Simulation summary

NaSi2O4(OH)·H2O in Fdd2 by r2SCAN shifted to the HSE06 gap -> refractive index in the long-wavelength limit 1.50, electronic dielectric constant 2.24, RI at 589 nm 1.51, Δn(λ → ∞) 0.023, Δn at 589 nm 0.023, Abbe value 82 [measured: refractive index = 1.523 (at 589 nm, greatest principal value)]
CuKS3Te in Cmcm by r2SCAN shifted to the HSE06 gap -> refractive index in the long-wavelength limit 3.96, electronic dielectric constant 15.6, RI at 589 nm 3.24, Δn(λ → ∞) 2.431, Δn at 589 nm 1.733, direct absorption onset at α = 1 μm⁻¹ 0.72 eV
BaZn2Ti2O7 in Imm2 by r2SCAN shifted to the HSE06 gap -> refractive index in the long-wavelength limit 2.07, electronic dielectric constant 4.27, RI at 589 nm 2.12, Δn(λ → ∞) 0.082, Δn at 589 nm 0.104, Abbe value 27
Hf3O12Sr4Zr in P-1 by r2SCAN shifted to the HSE06 gap -> refractive index in the long-wavelength limit 1.96, electronic dielectric constant 3.84, RI at 589 nm 1.99, Δn(λ → ∞) 0.010, Δn at 589 nm 0.010, Abbe value 43
alpha-cupric hypophosphite by r2SCAN+rVV10 shifted to the HSE06 gap -> refractive index in the long-wavelength limit 1.67, electronic dielectric constant 2.79, RI at 589 nm 1.69, Δn(λ → ∞) 0.067, Δn at 589 nm 0.073, Abbe value 50
C8F8 in I41/a by r2SCAN+rVV10 shifted to the HSE06 gap -> refractive index in the long-wavelength limit 1.62, electronic dielectric constant 2.63, RI at 589 nm 1.65, Δn(λ → ∞) 0.163, Δn at 589 nm 0.182, Abbe value 28
C7H2Br2FN in P21/c by r2SCAN+rVV10 shifted to the HSE06 gap -> refractive index in the long-wavelength limit 1.86, electronic dielectric constant 3.47, RI at 589 nm 1.92, Δn(λ → ∞) 0.511, Δn at 589 nm 0.578, Abbe value 19
MgO6PuRa2 in Fm-3m by r2SCAN shifted to the HSE06 gap -> refractive index in the long-wavelength limit 2.07, electronic dielectric constant 4.29, RI at 589 nm 2.14, direct absorption onset at α = 1 μm⁻¹ 2.81 eV, calculated E_onset − Eg 0.10 eV, direct absorption onset at α = 10 μm⁻¹ 3.93 eV
BaSrPuO6 in P312 by r2SCAN shifted to the HSE06 gap -> refractive index in the long-wavelength limit 2.02, electronic dielectric constant 4.09, RI at 589 nm 2.13, Δn(λ → ∞) 0.080, Δn at 589 nm 0.076, direct absorption onset at α = 1 μm⁻¹ 2.47 eV
ClPRa2 in R-3m by r2SCAN+rVV10 shifted to the HSE06 gap -> refractive index in the long-wavelength limit 2.30, electronic dielectric constant 5.28, RI at 589 nm 2.65, Δn(λ → ∞) 0.016, Δn at 589 nm 0.099, direct absorption onset at α = 1 μm⁻¹ 1.90 eV
Cl6NaRb2V in Fm-3m by r2SCAN+U+rVV10 shifted to the HSE06 gap -> refractive index in the long-wavelength limit 1.71, electronic dielectric constant 2.93, RI at 589 nm 1.74, Abbe value 28, direct absorption onset at α = 1 μm⁻¹ 3.12 eV, calculated E_onset − Eg 0.22 eV
K2Na(CO3)(HCO3)·2H2O in Pnma by r2SCAN+rVV10 shifted to the HSE06 gap -> refractive index in the long-wavelength limit 1.49, electronic dielectric constant 2.23, RI at 589 nm 1.50, Δn(λ → ∞) 0.119, Δn at 589 nm 0.125, Abbe value 75
Br8Ga2TlU in P2/m by r2SCAN+rVV10 shifted to the HSE06 gap -> refractive index in the long-wavelength limit 2.47, electronic dielectric constant 6.12, RI at 589 nm 2.00, Δn(λ → ∞) 0.192, Δn at 589 nm 0.526, direct absorption onset at α = 1 μm⁻¹ 0.85 eV
AgInSeTe in I2_12_12_1 by r2SCAN+rVV10 shifted to the HSE06 gap -> refractive index in the long-wavelength limit 2.89, electronic dielectric constant 8.36, RI at 589 nm 3.18, Δn(λ → ∞) 0.029, Δn at 589 nm 0.081, direct absorption onset at α = 1 μm⁻¹ 1.02 eV
FKO5Pa2 in P4/mmm by r2SCAN shifted to the HSE06 gap + SOC -> refractive index in the long-wavelength limit 1.83, electronic dielectric constant 3.35, RI at 589 nm 1.86, Δn(λ → ∞) 0.132, Δn at 589 nm 0.142, Abbe value 35
manganese tungsten oxide in C2/c by r2SCAN+U+rVV10 shifted to the HSE06 gap -> refractive index in the long-wavelength limit 2.22, electronic dielectric constant 4.92, RI at 589 nm 2.30, Δn(λ → ∞) 0.229, Δn at 589 nm 0.268, Abbe value 20 [measured: MnWO4 (huebnerite, P2/c): refractive index = 2.22 (at 589 nm); MnWO4 (hübnerite, P2/c): size of the birefringence = 0.13 (single crystal, at 589 nm); MnWO4 (monoclinic wolframite-type, P2/c): electronic permittivity = 6.25 (single crystal, along c, 10 K, polarized infrared reflectivity)]